Simulation summary

At the DFT-r2SCAN level, Ta3Zn3N [Fd-3m] shows an imaginary part of the interband dielectric function at 0.5 eV of 64, an imaginary part of the interband dielectric function at 0.75 eV of 40, an imaginary part of the interband dielectric function at 1 eV of 37, an imaginary part of the interband dielectric function at 1.25 eV of 29, an imaginary part of the interband dielectric function at 1.5 eV of 27 and an imaginary part of the interband dielectric function at 2 eV of 17. According to DFT-r2SCAN, 5H-AlCaSi has a modulus of elasticity in shear of 42.7 GPa, an E of 103 GPa, a Poisson's ratio σ of 0.21, a mass per unit volume of 2.37 g/cm³, a bulk modulus of 53.1 GPa and a universal anisotropy index A^U of 0.47. According to DFT-r2SCAN, Eu3NaO16S4 [Pm, monoclinic] has a magnetization M of 0.00 Bohr magnetons per atom. At the r2SCAN+rVV10 level, Bi2CLa4 [I4/mmm, tetragonal] (remark: metallic, and in good metals electrons carry most of the heat) shows a B/G ratio of 2.46, a longitudinal sound velocity vL of 3.42 km/s, a transverse wave speed cT of 1.76 km/s, an average sound speed v_avg of 1.97 km/s, a ΘD of 185 K and an amorphous limit of the lattice thermal conductivity of 0.39 W/mK. According to r2SCAN+rVV10, Sr6RhIr [C2/m] has a N(EF) with SOC of 0.61 per eV per atom. According to r2SCAN+rVV10, C16H8Cl3Cu2N4S4Se4 [P-1, triclinic] has a V/N of 14.2 Å^3/atom. In experiments on it, the volume is 14.61 Å³/atom (293 K, diffraction). At the DFT-r2SCAN level, Ba2Mg3Zn [R-3m, rhombohedral] shows an average Bader charge of Ba of 0.94 e, an average Bader charge of Mg of -0.15 e and an average Bader charge of Zn of -1.44 e. At the r2SCAN+rVV10 level, HoTb2Te6Tl3 [C2/m, monoclinic] shows a V/N of 34.0 Å^3/atom.